Simulation summary

Cd2Pb3S2Te3 in R3m, on the lattice of Cd2Hg3S2Te3 by PBEsol → frequency of the lowest Γ-point optical mode (negative values denote imaginary frequencies) -28.26 cm^-1
CoFe$_2$ in I4/mmm, at 4 GPa by MEAM (force field) (remark: without LO-TO splitting) → highest Γ-point phonon frequency 298 cm^-1
AlPtTiLi in F-43m, fixed LiTiPtIn cell by PBEsol → theoretical bandgap 0.92 eV
InNa$_3$I$_3$Cl$_3$ in P1 by PBEsol (remark: doubtful: the cell and its end members may not have kept one structure) → Na$_3$InCl$_6$–Na$_3$InI$_6$ mixing energy (R-3 endmembers as reference) 11.77 meV per atom
ordered W$_{0.5}$Mo$_{2.5}$Al in P-4m2 by rev-vdW-DF2 (remark: doubtful: it includes the strain energy of another functional's geometry) → formation energy from the elements -0.17 eV/atom
InAl3As2Sb2 in R3m, -3% biaxial strain in the (0001) plane by HSE06 → frequency of the lowest Γ-point optical mode (negative values denote imaginary frequencies) 41.66 cm^-1
LuLiO2 in P63/mmc by r2SCAN → average electronic part of the relative permittivity 3.303, n$_∞$ (orientational average) 1.817, birefringence Δn (n$_e$ − n$_o$) -0.237
CuRhMoW in Pmmm by r2SCAN → theoretical density 13.11 g/cm^3, average distance from each atom to its closest neighbor 2.665 Å, cell length a 3.696 Å, lattice parameter b 3.842 Å, c-axis lattice parameter 3.980 Å, avg. NN distance at the Cu site (12 neighbors) 2.716 Å
BaSe$_2$S in P-42$_1$m, -1% uniaxial deformation along [100] by rSCAN → theoretical bandgap 1.24 eV
delafossite CoPtO$_2$, -1.5% isotropic strain within the (10-10) plane by HSE06 → frequency of the lowest Γ-point optical mode (negative values denote imaginary frequencies) 171.4 cm^-1
SnYRbBr$_6$ in P312 by LDA → theoretical direct band gap 3.333 eV
MoTe$_2$ in P6$_3$mc by HSE06 → theoretical bandgap 1.31 eV [experimental value: MoTe2 (2H, P63/mmc): band gap = 1.0 eV]